At the PBEsol level, KScHf₂O₆ (space group Amm2, No. 38) shows a volume of 13.5 Å³ per atom.
According to MACE-MPA-0 (machine-learned potential), LuPt₂Si₂ (space group I4/mmm, No. 139) has a volume of 16.7 Å³ per atom. In experiments on it, the volume is 16.67 Å³/atom (diffraction).
At the PBE level, SrBaF4 (space group P4/mmm) shows a volume of 18.7 Å³ per atom.
At the MACE-MPA-0 (machine-learned potential) level, MnSiO3 (space group R3c) (at 2.5 GPa) shows a volume of 9.0 Å³ per atom. As measured, MnSiO3 (P-1) at ambient pressure has a volume of 11.50 Å³/atom (diffraction).
According to PET-OMat-S (machine-learned potential), InCu (space group Pm-3m) has a volume of 17.6 Å³ per atom.
According to PBE+D3(BJ), SnC7 (space group P-43m) has a volume of 8.0 Å³ per atom.
According to PBEsol, PtZnSeTe (space group P4/mmm, No. 123) (-1.2% uniaxial strain along [110]) has a volume of 19.7 Å³ per atom.
According to SevenNet-0 (machine-learned potential), zinc-blende copper monochloride has a volume of 19.8 Å³ per atom. As measured, CuCl (F-43m) has a volume of 19.90 Å³/atom (diffraction).
At the MACE-MPA-0 (machine-learned potential) level, IrRhCo₈ (space group P3m1, No. 156) (-1.5% biaxial strain in the (0001) plane) shows a volume of 11.6 Å³ per atom.
According to Stillinger-Weber (force field), ordered Cd₀.₅Hg₀.₅Se (space group P4̄m2, No. 115) (-3% biaxial strain in the (001) plane) has a volume of 27.1 Å³ per atom.
According to PBE, TaTi₃ (space group Fm3̄m, No. 225) has a volume of 17.4 Å³ per atom.
At the PBE+D3(BJ) level, InB₆As₇ (space group Fmm2, No. 42) shows a volume of 19.0 Å³ per atom.
At the r2SCAN level, HfGe2SiO8 (space group Pm) shows a volume of 9.7 Å³ per atom.
At the r2SCAN level, Bi₂TaSbO₈ (space group Cmmm, No. 65) shows a volume of 14.2 Å³ per atom.
According to PBE, GaAl2N3 (space group P3m1) (+2% biaxial strain in the (0001) plane) has a volume of 11.4 Å³ per atom.
According to CHGNet 0.3.0 (machine-learned potential), CdZnSi₂O₆ (space group R3, No. 146) (+1% uniaxial strain along [1-100]) has a volume of 10.8 Å³ per atom.
At the optB88-vdW level, ordered SnS₀.₅Se₀.₅ (space group R3̄m, No. 166) shows a volume of 27.0 Å³ per atom.
At the PBEsol level, NiFe (space group R-3m) shows a volume of 10.8 Å³ per atom. When NiFe (P4/mmm) is measured, the volume is 11.49 Å³/atom (diffraction).
According to PBEsol, Hf₃GeSi₂N₈ (space group Pm, No. 6) has a volume of 13.2 Å³ per atom.
At the r2SCAN level, Ta₄VN₅ (space group P6̄m2, No. 187) shows a volume of 10.4 Å³ per atom.
At the PBEsol level, ordered SiS₀.₅Se₁.₅ (space group C2, No. 5) shows a volume of 24.5 Å³ per atom.
At the MACE-MPA-0 (machine-learned potential) level, MnFeCoNi (space group Pmm2, No. 25) (remark: not the ground state) shows a volume of 11.5 Å³ per atom.
At the PBEsol level, ordered Sc₀.₆In₀.₄N (space group I4/mmm, No. 139) (+2% biaxial strain in the (001) plane) shows a volume of 12.0 Å³ per atom.
According to LDA, Cu₃Ga (space group Pm3̄m, No. 221) has a volume of 11.6 Å³ per atom.
According to revPBE+D3(BJ), PbCdSSe (space group R3m, No. 160) (at 2 GPa) has a volume of 23.2 Å³ per atom.
According to PBE, Be₂Tm₂Cr₅B₂ (space group C2/m, No. 12) has a volume of 13.3 Å³ per atom.
According to PBEsol, NaPdPSe₄ (space group I4/mcm, No. 140) (-1.5% biaxial strain in the (100) plane) has a volume of 25.4 Å³ per atom.
According to SevenNet-l3i5+D3(BJ) (machine-learned potential), In₄Te₂SeS (space group P3m1, No. 156) (-1.5% biaxial strain in the (0001) plane) has a volume of 31.5 Å³ per atom.
At the PET-OMAD-S (machine-learned potential) level, Ge₃C (space group P3m1, No. 156) (-1.2% biaxial strain in the (10-10) plane) shows a volume of 16.6 Å³ per atom.
According to rigid-ion Morse (force field), Ruddlesden-Popper dibarium stannate (-1.5% biaxial strain in the (110) plane) has a volume of 16.0 Å³ per atom. In the lab, unstrained Ba2SnO4 (I4/mmm) shows a volume of 16.17 Å³/atom (diffraction).
According to LDA, SiWO₄ (space group Cmmm, No. 65) has a volume of 9.2 Å³ per atom.
At the PET-OMat-S (machine-learned potential) level, Ba₂TiNbO₆ (space group P4/mmm, No. 123) (-2% biaxial strain in the (001) plane) shows a volume of 13.4 Å³ per atom.